{"formula": "SnB2TiS6", "sg": "R-3, No. 148", "xc": "DFT-PBEsol", "remark": "doubtful: the gap is so narrow that the bands may be inverted", "hole mass (harmonic mean over directions) [m_e]": 0.373}
{"formula": "Zn2CdTe3", "sg": "Cmc2_1, No. 36", "xc": "DFT (r2SCAN)", "remark": "without LO-TO splitting", "highest zone-center phonon frequency [cm-1]": 178}
{"formula": "KTlI2", "sg": "R3m, No. 160", "case": "under uniaxial strain of +4.5% in the [11-20] direction", "xc": "DFT-PBEsol", "volume [Å³/atom]": 43}
{"formula": "CdHgZn2Te4", "sg": "P-42m", "xc": "hybrid DFT (HSE06)", "remark": "without LO-TO splitting", "highest zone-center phonon frequency [cm-1]": 167}
{"formula": "AlSb", "sg": "P4_2/mnm, No. 136", "xc": "SCAN+rVV10", "volume [Å³/atom]": 31, "measured": "AlSb (F-43m): volume 28.86 Å³/atom (diffraction)"}
{"formula": "γ-MgAgSb", "xc": "LAK", "volume [Å³/atom]": 24, "measured": "MgAgSb (I-4c2): volume 22.27 Å³/atom (diffraction)"}
{"formula": "PdNi2Ga", "sg": "P4/mmm, No. 123", "case": "+1.6% equibiaxial strain in (110)", "xc": "DFT (r2SCAN)", "lowest optical phonon at the zone centre (negative if imaginary) [cm⁻¹]": 114.5}
{"formula": "Y5ScC4", "sg": "C2/m, No. 12", "xc": "HISS", "calculated band gap [eV]": 0.0}
{"formula": "CsVCl6", "sg": "C2/m, No. 12", "xc": "DFT-PBEsol", "lowest optical phonon at the zone centre (negative if imaginary) [cm⁻¹]": 31.42}
{"formula": "AlB2-type LuB2", "xc": "HISS", "calculated band gap [eV]": 0.0}
{"formula": "KRhTeSe", "sg": "R3m, No. 160", "xc": "r2SCAN+SOC", "calculated band gap [eV]": 0.9}
{"formula": "In2AlP3", "sg": "P-3m1, No. 164", "xc": "DFT-PBEsol", "density of states within about 0.2 eV of the Fermi level [states/eV per atom]": 0.476, "Drude plasma energy (mean over directions) [eV]": 5.497, "Drude plasma energy (in the basal plane) [eV]": 5.394, "Drude plasma energy (along c) [eV]": 5.696, "resistivity times mean free path, ρλ (mean over directions) [10⁻¹⁶ Ω m²]": 11.70, "resistivity times mean free path, ρλ (in the basal plane) [10⁻¹⁶ Ω m²]": 12.16}
{"formula": "Hf3S2Se2Te2", "sg": "P3m1, No. 156", "xc": "HSE06+D3(BJ)", "elastic constant C33 [GPa]": 57.19, "elastic constant C44 [GPa]": 17.90, "Poisson's ratio (Hill average)": 0.205}
{"formula": "YAgSe2", "sg": "P-3m1, No. 164", "xc": "DFT-PBEsol", "elastic constant C13 [GPa]": 46.06, "elastic constant C33 [GPa]": 118.1, "elastic constant C44 [GPa]": 14.65, "Poisson's ratio (Hill average)": 0.352, "longitudinal speed of sound in a polycrystal [km/s]": 3.897, "transverse speed of sound in a polycrystal [km/s]": 1.861}
{"formula": "α-O", "sg": "C2/m", "case": "at 1.5 GPa", "xc": "DFT (LDA)", "largest spin moment on one atom [μB]": 1.000}
{"formula": "Al2B3N5", "sg": "I-4m2", "case": "-1% biaxial strain in the (100) plane", "xc": "hybrid DFT (HSE06)", "calculated band gap [eV]": 3.8}
{"formula": "Cr3N2", "sg": "R-3m, No. 166", "xc": "r2SCAN+rVV10", "density of states within about 0.2 eV of the Fermi level [states/eV per atom]": 0.694}
{"formula": "Cs4K2Rb2SeS3", "sg": "Fmm2, No. 42", "xc": "DFT (r2SCAN)", "mean electron effective mass [m_e]": 0.36}
{"formula": "Ag2MgGeTe4", "sg": "I-4", "xc": "PBEsol0", "volume [Å³/atom]": 31}
{"formula": "Ba2AlNbO6", "sg": "Fm-3m, No. 225", "xc": "HISS+SOC", "calculated smallest direct gap [eV]": 5.179}
{"formula": "Rb4HClBr2", "sg": "P2/m, No. 10", "xc": "r2SCAN+D4", "volume [Å³/atom]": 37}
{"formula": "KScTeSe", "sg": "P1", "xc": "hybrid DFT (HSE06)", "hole mass (harmonic mean over directions) [m_e]": 0.364, "shear modulus (Hill average) [GPa]": 22.79, "Young's modulus (Hill average) [GPa]": 56.53, "highest zone-centre vibration of the computed cell [cm⁻¹]": 266.2, "energy of mixing from KScSe2 and KScTe2 in the R-3m structure [meV/atom]": 17.64, "Poisson's ratio (Hill average)": 0.240}
{"formula": "B5As2P3", "sg": "R3m, No. 160", "xc": "optB86b-vdW", "remark": "doubtful: it includes the strain energy of another functional's geometry", "formation energy [eV/atom]": -0.3}
{"formula": "HfZrCoNi", "sg": "Amm2, No. 38", "case": "-2% equibiaxial strain in (001)", "xc": "AM05", "density of states within about 0.2 eV of the Fermi level [states/eV per atom]": 0.762, "mean Fermi velocity [10⁵ m/s]": 3.088}